Calculated properties

Q: What does DFT-PBEsol give for MgZn3S2Se2 (P3m1) (+2% uniaxial strain along [1-100])?
A: The volume per atom is 21.8 Å³ per atom.

Task: estimate the PET-MAD-S 1.6 (machine-learned potential) result for WMo3 (P2/m, monoclinic) ((001) biaxial strain, ε = +3%).
Answer: volume per atom 16.5 Å³ per atom

Q: What does rigid-ion Morse (force field) give for magnesium aluminum oxide (R3m, rhombohedral) ((0001) biaxial strain, ε = -1%)?
A: The volume per atom is 9.2 Å³ per atom.
When unstrained MgAl2O4 (Fd-3m) is measured, the volume is 9.87 Å³/atom (diffraction).

Q: What does DFT-PBE give for Pt3NiSi4 (Pm, monoclinic) ((001) biaxial strain, ε = -2%)?
A: The volume per atom is 14.3 Å³ per atom.

Task: estimate the DFT-PBEsol result for GeZr2TiO8 (I-4, tetragonal).
Answer: volume per atom 10.5 Å³ per atom

Task: estimate the PET-OMat-S (machine-learned potential) result for L12 Au3Ni (Pm-3m, cubic) (at p = 2 GPa).
Answer: volume per atom 15.9 Å³ per atom

Q: What does DFT (r2SCAN) give for CsCl-type nickel titanium (at p = 9 GPa)?
A: The volume per atom is 12.7 Å³ per atom.
Experimentally, TiNi (P21/m) at ambient pressure has a volume of 13.70 Å³/atom (diffraction).

Q: What does PET-MAD-S 1.6 (machine-learned potential) give for SrLa (Cmmm, orthorhombic)?
A: The volume per atom is 42.6 Å³ per atom.

Task: estimate the DFT-PBE result for pyrite platinum diphosphide.
Answer: volume per atom 15.9 Å³ per atom
When it is measured, the volume is 15.40 Å³/atom (diffraction).

Task: estimate the MACE-MPA-0 (machine-learned potential) result for NiO (Fm-3m) (-2.4% biaxial strain in the (001) plane).
Answer: volume per atom 9.3 Å³ per atom
In the lab, unstrained NiO (Fm-3m) shows a volume of 9.12 Å³/atom (diffraction).

Task: estimate the PET-OMat-S (machine-learned potential) result for CeZn5 (P6/mmm) (+2.4% biaxial strain in the (11-20) plane).
Answer: volume per atom 18.4 Å³ per atom
In experiments on unstrained CeZn5 (P6/mmm), the volume is 18.06 Å³/atom (diffraction).

Task: estimate the SevenNet-l3i5 (machine-learned potential) result for GeSi3O8 (P312, trigonal).
Answer: volume per atom 16.7 Å³ per atom

Task: estimate the PET-OMat-S (machine-learned potential) result for ZrTaNbN3 (Amm2) (-1.5% uniaxial strain along [100]).
Answer: volume per atom 11.1 Å³ per atom

Task: estimate the DFT-PBEsol result for barium aluminum tantalate (Fm-3m, cubic).
Answer: volume per atom 12.5 Å³ per atom

Task: estimate the DFT (LDA) result for MoWTi2O8 (Cm, monoclinic).
Answer: volume per atom 11.8 Å³ per atom

Q: What does SevenNet-l3i5 (machine-learned potential) give for GaAlP2 (R3m, rhombohedral) (at p = 0.5 GPa)?
A: The volume per atom is 20.6 Å³ per atom.

Task: estimate the DFT-PBEsol result for Li2CoCl4 (Cmmm, orthorhombic).
Answer: volume per atom 18.3 Å³ per atom

Task: estimate the PW91 result for W2CoAl5 (P4/mmm) (+0.5% uniaxial strain along [100]).
Answer: volume per atom 14.8 Å³ per atom

Task: estimate the PET-OMAD-S (machine-learned potential) result for VW4Si10 (I4/mmm, tetragonal) ((100) biaxial strain, ε = +2%).
Answer: volume per atom 13.6 Å³ per atom

Task: estimate the LAK result for HgCd2S2Se (P3m1, trigonal) ((0001) biaxial strain, ε = -0.8%).
Answer: volume per atom 28.0 Å³ per atom

Task: estimate the SevenNet-l3i5 (machine-learned potential) result for HfWCSi (R3m, rhombohedral).
Answer: volume per atom 14.3 Å³ per atom

Task: estimate the DFT (r2SCAN) result for perovskite RbMnF3 (Pm-3m).
Answer: volume per atom 15.1 Å³ per atom

Q: What does DFT-PBEsol give for zinc-blende GaAs (F-43m)?
A: The volume per atom is 22.7 Å³ per atom.
As measured, it has a volume of 22.59 Å³/atom (diffraction).

Task: estimate the DFT-PBE result for GdYAs2 (R-3m, rhombohedral).
Answer: volume per atom 25.2 Å³ per atom

Task: estimate the DFT (LDA) result for Sc2YAlO6 (R3, rhombohedral).
Answer: volume per atom 10.8 Å³ per atom

Task: estimate the PET-OMat-S+D3(BJ) (machine-learned potential) result for CuAlCl2Br2 (Cm) (+1% uniaxial strain along [010]).
Answer: volume per atom 23.1 Å³ per atom

Task: estimate the Stillinger-Weber (force field) result for Hg2SSe (P3m1).
Answer: volume per atom 26.6 Å³ per atom

Task: estimate the MACE-MPA-0 (machine-learned potential) result for RuB4 (Pnnm) (at 6 GPa).
Answer: volume per atom 7.9 Å³ per atom

Task: estimate the PET-OMat-S (machine-learned potential) result for bcc Fe (Im-3m) (+1.2% uniaxial strain along [001]).
Answer: volume per atom 11.4 Å³ per atom
In the lab, unstrained Fe (Im-3m) shows a volume of 11.76 Å³/atom (298 K, diffraction).

Q: What does MACE-MPA-0 (machine-learned potential) give for Mg4Zn3O7 (R-3m, rhombohedral) (ordered R-3m structure with 14% unlike-atom pairs)?
A: The volume per atom is 9.9 Å³ per atom.

Task: estimate the DFT-PBEsol result for ZrGeSi2O8 (C2, monoclinic) ((100) biaxial strain, ε = -3%).
Answer: volume per atom 15.8 Å³ per atom

Task: estimate the CHGNet 0.3.0+D3(BJ) (machine-learned potential) result for Ga4TeSe2S (R3m) (-2.4% biaxial strain in the (0001) plane).
Answer: volume per atom 23.3 Å³ per atom